Calculated properties

tetragonal Sr$_2$MgWO$_6$; DFT-r2SCAN; V/N: 12.4 A^3/atom
V$_{16}$AsSe$_{15}$ in #8; DFT-r2SCAN; V/N: 18.3 A^3/atom
HgHfF$_6$ in #148; DFT-r2SCAN; V/N: 16.3 A^3/atom
Ba$_8$La$_{15}$CrO$_{32}$ in #166; DFT-HSE06; V/N: 19.9 A^3/atom
Ag2Te2Se in R-3m; r²SCAN+rVV10; V/N: 25.8 A^3/atom
Pt$_{15}$GaB$_{16}$ in #8; DFT-r2SCAN; V/N: 11.6 A^3/atom
Pb$_7$ZnTi$_8$O$_{24}$ in #221; DFT-HSE06; V/N: 11.9 A^3/atom
Ba$_7$SrSn$_{12}$O$_{32}$ in #8; r²SCANh; V/N: 15.9 A^3/atom
LaZnSbO in P4/nmm; DFT-HSE06; V/N: 21.5 A^3/atom
Pr$_3$Cu$_4$Si$_4$ in #71; DFT-r2SCAN; V/N: 18.4 A^3/atom
Sr3Sc2O5Br2 in I4/mmm; DFT-r2SCAN; V/N: 17.9 A^3/atom
Li12Pa3NbSe16 in C2; DFT-r2SCAN; V/N: 21.6 A^3/atom
Li2SnI6 in P-31m; r²SCAN+rVV10; V/N: 34.6 A^3/atom
CsDyCdTe$_3$ in #63; r²SCAN+rVV10; V/N: 36.8 A^3/atom
SmErPt in #62; DFT-r2SCAN; V/N: 25.0 A^3/atom
PbO$_2$ in #62; DFT-r2SCAN; V/N: 13.3 A^3/atom; vs measured: PbO2 (P42/mnm): volume 13.88 Å³/atom (diffraction)
Y$_5$Pt$_2$O$_{12}$ in #12; DFT-r2SCAN; V/N: 13.3 A^3/atom
Mg17TlAl11 in Cm; DFT-r2SCAN; V/N: 20.1 A^3/atom
Ir$_3$Ge$_4$ in #62; DFT-r2SCAN; V/N: 16.0 A^3/atom
Sc2PtSi in Amm2; DFT (LDA); V/N: 17.6 A^3/atom
Rb$_2$SiAs$_2$ in #72; DFT-HSE06; V/N: 32.7 A^3/atom
NaBa3BiO6 in R-3c; DFT-r2SCAN; V/N: 17.3 A^3/atom
HfTi$_5$C$_6$ in #12; DFT-r2SCAN; V/N: 10.6 A^3/atom
LaAu2Al2 in P4/nmm; DFT-r2SCAN; V/N: 20.8 A^3/atom
Ba$_2$PbO$_3$ in #2; DFT-r2SCAN; V/N: 22.4 A^3/atom
SrGe2 in Pnma; DFT-r2SCAN; V/N: 27.0 A^3/atom; vs measured: SrGe2 (P-3m1): volume 25.11 Å³/atom (diffraction)
Rb2K2OBr2 in I4/mmm; r²SCAN+rVV10; V/N: 32.2 A^3/atom
Ca$_3$Pt$_2$Ga in #227; DFT-PBEsol; V/N: 21.7 A^3/atom
BiIn$_4$Se$_3$ in #139; r²SCAN+rVV10; V/N: 26.1 A^3/atom
Sr$_{23}$Ca$_8$AgO$_{32}$ in #123; r²SCAN0; V/N: 16.1 A^3/atom
Y$_3$Se$_2$ in #62; DFT-r2SCAN; V/N: 24.6 A^3/atom
Pd$_5$AgP in #123; DFT-r2SCAN; V/N: 15.3 A^3/atom